Formula; Symmetry; Case; Method; Remark; Result; experiment
orthorhombic MnNi2LiO4; Cmmm, #65; -; r2SCAN+U; -; "mass per unit volume 5.54 g cm⁻³; decomposition energy ΔE_d (compound minus competing phases) 29 meV atom⁻¹"; -
cubic Pt4Na3Ge4; I-43m, #217; -; r2SCAN; -; magnetic moment 0.0 μB per atom; -
Ba5CuO(PO4)3; P63/m; -; HSE06; -; "calculated min. direct gap 4.21 eV; calculated band gap with SOC 4.16 eV; mass per unit volume 4.92 g cm⁻³; decomposition energy ΔE_d (compound minus competing phases) -2 meV atom⁻¹"; -
monoclinic LaAsO3; P21/m, #11; -; HSE06; -; formation energy from the elements -2.5 eV atom⁻¹; -
hexagonal InPtY; P-62m, #189; -; r2SCAN; -; "shear modulus 35 GPa; tensile modulus 95 GPa"; -
tetragonal MoTiTe; P4/nmm, #129; (001) facet; rev-vdW-DF2; -; E_vac − E_F 4.0 eV; -
monoclinic Ti4GdC2O4; P2/c, #13; -; r2SCAN; -; "shear modulus 97 GPa; tensile modulus 248 GPa"; -
tetragonal Ni2Mg3; P4/mbm, #127; (201) facet; the study of a molecule's splitting in DFT (r2SCAN, on a path from the gas that only a learned potential relaxed); on (201); dissociative adsorption barrier of gas-phase H2 (r2SCAN) 0 eV; -
rhombohedral InHgAsSe; R3m, #160; -; r2SCAN+rVV10; -; K_0 56 GPa; -
hexagonal Ti8Mo8C16H; P-6m2, #187; spin-restricted; r2SCAN; -; "mass per unit volume 6.87 g cm⁻³; E_coh 6.83 eV atom⁻¹; electronic DOS g(E_F) 0.105 per eV per atom"; -
orthorhombic Sc2LuGe3; Cmcm, #63; -; r2SCAN; -; mean formation energy of a set of vacancies 1.76 eV; -
orthorhombic Th3As; Pbcm, #57; -; r2SCAN; -; magnetic moment 0.0 μB per atom; -
Ni2GeTc2TeO14; P-31c; (0001) surface; HSE06, as a correction to r2SCAN+U+rVV10; -; "ionization potential from the HSE06 hybrid functional 9.72 eV; HSE06 electron affinity of the most stable surface 5.40 eV"; -
orthorhombic Zn2AsBr; Pna21, #33; -; HSE06; -; "calculated min. direct gap 2.29 eV; calculated band gap with SOC 2.23 eV"; -
TlCrReO8; P-3; -; r2SCAN+rVV10; -; "mass per unit volume 5.38 g cm⁻³; decomposition energy ΔE_d (compound minus competing phases) 47 meV atom⁻¹; E_coh 4.83 eV atom⁻¹"; -
trigonal Sn4Ga3CdCsTe4; P-3m1, #164; -; a learned potential, on slabs that it relaxed and DFT didn't; -; "average surface energy of the equilibrium crystal shape from slabs relaxed with a machine-learned potential rather than DFT 0.35 J m-2; Wulff area fraction of the main facet family from slabs relaxed with a machine-learning potential but not with DFT 40 %; flatness of the Wulff polyhedron based on surface slabs relaxed only with a machine-learned force field 1.82; equilibrium crystal shape (ECS) elongation from MLFF-relaxed slabs without DFT relaxation 1; Wulff particle sphericity Ψ (surface slabs relaxed by a machine-learning force field, not DFT) 0.89"; -
tetragonal Zr2HfSi2; P4/mbm, #127; -; r2SCAN; -; "mass per unit volume 7.50 g cm⁻³; decomposition energy ΔE_d (compound minus competing phases) -9 meV atom⁻¹; E_coh 6.33 eV atom⁻¹; electronic DOS g(E_F) 0.72 per eV per atom"; -
orthorhombic InZnSbO5; Cmc21, #36; -; r2SCAN; -; calculated bandgap 1.7 eV; -
rhombohedral Pt2Rh12As7; R-3, #148; -; r2SCAN; -; magnetic moment 0.0 μB per atom; -
orthorhombic SnK2O3; Pnma, #62; -; r2SCAN; -; formation energy from the elements -1.8 eV atom⁻¹; -
hexagonal Bi7Cs3O9Te3; P63, #173; -; r2SCAN; -; ε_∞ (r2SCAN) 5.26; -
monoclinic WCdSr2O6; -; -; a hybrid's calculation of manganese's light (HSE06 ΔSCF on r2SCAN+U's structure, scaled to measurement); -; E_em(Mn²⁺) 1.81 eV; -
trigonal CaI2; P-3m1, #164; -; r2SCAN+rVV10; -; formation energy from the elements -1.8 eV atom⁻¹; formation enthalpy -533.5 kJ/mol (single crystal, 298 K)
tetragonal BeMgSe2; I-42d, #122; -; r2SCAN; -; "shear modulus 30 GPa; tensile modulus 78 GPa"; -